Calculated properties

At the PET-OMat-S (machine-learned potential) level, AlTi2LaC [P4/mmm] shows a bulk elastic modulus of 96 GPa.
At the Stillinger-Weber (force field) level, Zn4S2SeTe [Pm] shows a bulk elastic modulus of 86 GPa.
At the PET-OMat-S+D3(BJ) (machine-learned potential) level, Ca6SSe5 [C2/m] shows a bulk elastic modulus of 56 GPa.
According to GGA-PBEsol, Y2LuInO [P4/mmm] has a bulk elastic modulus of 90 GPa.
At the PET-OMAD-S (machine-learned potential) level, Cu2ZnSnSe4 (CZTSe) [I-42m] shows a bulk elastic modulus of 63 GPa.
At the r²SCAN level, SnIn2GeS4 [P2/m] shows a bulk elastic modulus of 64 GPa.
According to rVV10, Mo3SSe3Te2 [P3m1] has a bulk elastic modulus of 44 GPa.
According to r²SCAN, ZnMn2Sc3 [P4/mmm] (remark: doubtful) has a bulk elastic modulus of 66 GPa.
At the r²SCAN level, scheelite-type barium tungstate [I41/a] shows a bulk elastic modulus of 63 GPa. Experiment gives it a bulk modulus of 52 GPa (scheelite, 300 K, powder x-ray diffraction under pressure).
At the BLYP level, SnCdAsSb [R3m] shows a bulk elastic modulus of 33 GPa.
At the GGA-PBEsol level, Ti3TaC2N2 [P3m1] shows a bulk elastic modulus of 272 GPa.
At the SG4 level, AuScS2 [R-3m] shows a bulk elastic modulus of 70 GPa.
At the PET-OMat-S (machine-learned potential) level, AgNb8 [I4/mmm] shows a bulk elastic modulus of 163 GPa.
At the MACE-MPA-0 (machine-learned potential) level, TaVWRu [P4mm] shows a bulk elastic modulus of 264 GPa.
At the GGA-PBEsol level, PdKRbBr2Cl2 [P2/m] shows a bulk elastic modulus of 12 GPa.
At the GGA-PBEsol level, Al4Cu [I4/mmm] shows a bulk elastic modulus of 97 GPa.